Computed values

trigonal Bi2Sn2Te5 (P-3m1) | rVV10 | volume: 35.1 Å³/atom
trigonal Sr3As2 (P-3m1) | HSE06 (remark: doubtful: it relaxed to a cell whose proportions differ from the given one's by over 8%) | volume: 33.7 Å³/atom
orthorhombic Al3HgZn2Sc6 (Cmmm) | PET-OMAD-S (machine-learned potential) | volume: 18.9 Å³/atom
tetragonal TlZr2 (I4/mmm) | optB88-vdW | volume: 22.9 Å³/atom
Sc3Ru2Cd (P4/mmm) | SG4 | volume: 17.8 Å³/atom
monoclinic TiW2Ta (C2/m) | SevenNet-l3i5 (machine-learned potential) | volume: 16.7 Å³/atom
Ag3TaSe4 (P-43m) | optB88-vdW | volume: 29.8 Å³/atom
hexagonal AlB2N3 (P63mc), -1% biaxial strain in the (0001) plane | PBEsol | volume: 7.3 Å³/atom
tetragonal PdSr2 (I4/mcm) | SCAN | volume: 33.3 Å³/atom
Ca2PtGaO6 (R-3), at 4 GPa | HSE06 | volume: 11.0 Å³/atom
monoclinic Sn5GeSi3C3 (Cm), +1% biaxial strain in the (010) plane | HSE06 | volume: 20.6 Å³/atom
hexagonal PtLaP (P-6m2) | r2SCAN-L | volume: 21.3 Å³/atom
cubic Mg2Si (Fm-3m) | SevenNet-0 (machine-learned potential) | volume: 21.5 Å³/atom; vs expt.: volume = 21.34 Å³/atom (diffraction)
tetragonal CoIrW2 (P4/mmm) | PBEsol | volume: 13.8 Å³/atom
CaLaSi2 (Cmcm) | r2SCAN | volume: 24.9 Å³/atom
cubic IrZrLiGe (F-43m) | PET-OMat-S (machine-learned potential) | volume: 15.5 Å³/atom
tetragonal NbTiSb (I4/mmm) | rev-vdW-DF2 | volume: 19.7 Å³/atom
orthorhombic Al6Ga3ZrHf2 (Fmmm), at 6 GPa | HISS+SOC | volume: 16.3 Å³/atom
tetragonal In2AlCo5 (I4/mmm) | r2SCAN | volume: 13.3 Å³/atom
rhombohedral ZnHgCd2S4 (R3m) | PET-OMat-S (machine-learned potential) | volume: 24.8 Å³/atom
TiNbMo6 (Amm2) | SOGGA | volume: 15.4 Å³/atom
tetragonal RhNiRu (I4mm) | optB88-vdW | volume: 13.1 Å³/atom
orthorhombic Sc2SeSCl2 (Pmm2) | LDA | volume: 22.4 Å³/atom
rhombohedral Al7NAs6 (R3) | PET-OMat-S (machine-learned potential) | volume: 21.0 Å³/atom